compound & space group & experiment & method & remark & volume [Å³ per atom] \\
\hline
ZrTiAs & I4/mmm, tetragonal & - & SCAN+rVV10 & - & 17.5 \\
NaCl-type ErS & - & volume 20.15 Å³/atom (diffraction) & PBEsol & not the ground state & 20.4 \\